Simulation summary

Q: What does rev-vdW-DF2 give for Ge2 Sb1 Sc1 Te5 (P3m1) (+1% biaxial strain parallel to (0001), zero out-of-plane strain)?
A: The computed minimum vertical band gap is 0.417 eV.

Task: estimate the HSE06 hybrid DFT result for an ultrathin sheet of ordered Hf0.5Zr0.25Ti0.25NBr.
Answer: computed minimum vertical band gap 2.519 eV

Q: What does PBE0 give for hexagonal GST (P-3m1)?
A: The computed minimum vertical band gap is 1.123 eV.
In the lab, Ge2Sb2Te5 (P-3m1) shows an optical gap of 0.5 eV (hexagonal).

Task: estimate the HSE06 hybrid DFT result for ordered Ga0.6Al0.4P0.6As0.4 (R3m).
Answer: computed minimum vertical band gap 2.236 eV

Q: What does revPBE give for a sheet of SnSSe?
A: The computed minimum vertical band gap is 0.714 eV.

Task: estimate the HSEsol result for a sheet of TiS2.
Answer: computed minimum vertical band gap 1.031 eV

Q: What does RPBE give for an ultrathin sheet of Bi2 Ge1 S2 Te2 (in-plane strain: +0.5%, biaxial) (remark: doubtful: the gap is so narrow that the bands may be crossed or inverted)?
A: The computed minimum vertical band gap is 0.302 eV.

Q: What does HSE06@PBE give for MgSiP2 (magnesium silicon phosphide) (Pna21) (fixed MgSiAs2 cell)?
A: The computed minimum vertical band gap is 2.678 eV.
As measured, unstrained MgSiP2 (I-42d) has a band gap of 2.2 eV.

Q: What does HSE06@PBE give for LaI3 (P63/m)?
A: The computed minimum vertical band gap is 4.192 eV.

Q: What does r2SCAN meta-GGA give for I2O5 (diiodine pentoxide) (P21/c) (-1.5% equibiaxial strain in (010))?
A: The computed minimum vertical band gap is 3.271 eV.

Q: What does DFT (PBEsol) give for Cu1 In2 P1 S2 (I-4m2) (external pressure of 6 GPa) (remark: doubtful: the gap is so narrow that the bands may be crossed or inverted)?
A: The computed minimum vertical band gap is 0.111 eV.

Task: estimate the GFN1-xTB (tight binding) result for gamma-copper(I) bromide (F-43m) (under uniaxial strain of -0.8% in the [110] direction).
Answer: computed minimum vertical band gap 2.182 eV
Experimentally, unstrained CuBr (F-43m) has a band gap of 3.08 eV.

Task: estimate the SCAN result for ordered Ga0.5In0.5N (R-3m).
Answer: computed minimum vertical band gap 1.094 eV
Measurements on Ga0.5In0.5N (alloy, wurtzite, P63mc) find a band gap of 1.75 eV (film, 295 K, optical absorption).

Q: What does GW (G0W0 from PBE) give for ordered Mg0.25Zn0.75O (P3m1) (-3% strain along the [0001] axis, no transverse cell relaxation)?
A: The computed minimum vertical band gap is 2.688 eV.
Experimentally, Mg0.25Zn0.75O (alloy, P63mc) has a band gap of 3.83 eV (film, optical absorption).

Task: estimate the GW (G0W0 from PBE) result for LaCuOSe (lanthanum copper oxyselenide) (P4/nmm) (+3% equibiaxial strain in (001)).
Answer: computed minimum vertical band gap 2.327 eV
In the lab, unstrained LaCuOSe (ZrCuSiAs type, P4/nmm) shows a band gap of 2.8 eV.

Q: What does GW (G0W0 from PBE) give for hafnium tin oxide (Hf3SnO8) (P-4m2)?
A: The computed minimum vertical band gap is 4.058 eV.

Q: What does PBE+D3(BJ) give for TiSn3S4Se4 (P3m1) (-1% uniaxial strain along [0001])?
A: The computed minimum vertical band gap is 0.336 eV.

Q: What does GW (G0W0 from LDA) give for Ga2PAs (P3m1)?
A: The computed minimum vertical band gap is 1.271 eV.
When GaP0.5As0.5 (alloy, F-43m) is measured, the smallest direct gap is 2.04 eV (polycrystal, 1e+17 carriers per cm³, 300 K, electroreflectance).

Task: estimate the PBE0@PBE result for YAlO3 (yttrium orthoaluminate) (R-3c) (+1.5% equibiaxial strain in (0001)).
Answer: computed minimum vertical band gap 7.590 eV

Task: estimate the AM05 result for MgPb2TeO6 (Fm-3m) (+1.5% biaxial strain in the (001) plane).
Answer: computed minimum vertical band gap 2.546 eV

Q: What does PBE0@PBE give for an ultrathin sheet of tin platinum selenide (SnPtSe4)?
A: The computed minimum vertical band gap is 2.504 eV.

Q: What does AM05 give for sodium tantalum nitride (NaTaN2) (R-3m) (+4.5% equibiaxial strain in (0001))?
A: The computed minimum vertical band gap is 1.675 eV.

Task: estimate the HSE06@PBE result for an ultrathin sheet of ordered Bi2S0.5SeTe1.5.
Answer: computed minimum vertical band gap 1.709 eV

Q: What does optB88-vdW give for O5 P1 Sb1 (C2/c) (shear strain of +3.6% between the [010] and [100] directions)?
A: The computed minimum vertical band gap is 2.977 eV.